Computed values

Fe3PbSn [R-3m] | SevenNet-l3i5 (machine-learned potential) | bulk modulus K 90 GPa
GeSSe, sheet, +1% biaxial strain in its plane | PBEsol (remark: without LO-TO splitting) | maximum zone-center phonon frequency (no LO-TO splitting) 368 cm-1
LiNbO3-type lithium metatantalate, uniaxially strained by -0.75% along [11-20] | HSE06@PBE | calculated lowest direct band-gap energy E<sub>dir</sub> 5.644 eV; vs measured: unstrained LiTaO3 (R3c): smallest direct gap 4.9 eV (298 K)
magnesium sulphide [F-43m, no. 216] | LDA | average volume per atom 21.9 A^3/atom; vs measured: MgS (Fm-3m): volume 17.61 Å³/atom (diffraction)
MoTiHfN<sub>3</sub> [P3m1, no. 156] | PW91 | E<sub>f</sub> -1.23 eV/atom
wurtzite aluminium nitride [P6<sub>3</sub>mc, no. 186], under biaxial strain of -1.6% in the (10-10) plane | PET-MAD-S 1.6 (machine-learned potential) | average volume per atom 10.2 A^3/atom; vs measured: unstrained AlN (P63mc): volume 10.43 Å³/atom (diffraction)
K3NaCrCl6 [R-3m] | r2SCAN | DOS within ~0.4 eV of E<sub>F</sub> 0.241 states/eV per atom | spin polarisation in the vicinity of the Fermi level 100 % | maximum site-projected spin moment 3.769 μB
Sc2Ga3AlN6 [P3m1] | PBE0 | calculated band gap E<sub>g</sub> 3.35 eV
SnSSe, 2D sheet | PBEsol (remark: doubtful) | ionisation energy 6.29 eV
pyrite-type copper disulphide, uniaxially strained by -1% along [111] | r2SCAN | a-axis length 5.774 Å | D<sub>calc</sub> 4.404 g/cc | average distance from each atom to its closest neighbor 2.155 Å | min. Cu–1NN distance 2.443 Å | maximum first-shell bond length around copper 2.455 Å | average strain perpendicular to the loading direction 0.256 %; vs measured: CuS2 (pyrite, Pa-3): a = 5.79 Å (synthesized under high pressure); unstrained CuS2 (pyrite type, Pa-3): density 4.24 g/cm³
dicesium trisulfide [Cmc2<sub>1</sub>, no. 36] | HSE06@PBE | calculated lowest direct band-gap energy E<sub>dir</sub> 2.465 eV
MgZnO2 [C2/m] | r2SCAN | average volume per atom 9.5 A^3/atom
Fe<sub>2</sub>Mn<sub>2</sub>N [Cmmm, no. 65] | MACE-MPA-0 (machine-learned potential) | average volume per atom 10.3 A^3/atom
WSnS<sub>3</sub>Se [P3m1, no. 156] | PBE | DOS within ~0.2 eV of E<sub>F</sub> 0.270 states/eV per atom
AlGaN<sub>2</sub> [P3m1, no. 156], pressure: 0.5 GPa | HSE06@PBE | calculated lowest direct band-gap energy E<sub>dir</sub> 3.993 eV
TiSiO4 [F-43m] | PBE | G<sub>Hill</sub> 26.04 GPa | Hill Young's modulus E<sub>H</sub> 72.49 GPa | ν<sub>VRH</sub> 0.392 | polycrystalline P-wave velocity 8.890 km/s | speed of sound (shear waves, polycrystal) 3.748 km/s